Computed values

According to HSEsol, LiNb3O8 (P21/c) has a calculated band-gap energy of 4.71 eV. Measurements on it find a band gap of 3.89 eV (powder, optical absorption edge).
At the BEEF-vdW level, chromium gallium carbide (Cr<sub>2</sub>GaC) (P6<sub>3</sub>/mmc, #194) shows an E<sub>f</sub> of -0.10 eV atom⁻¹.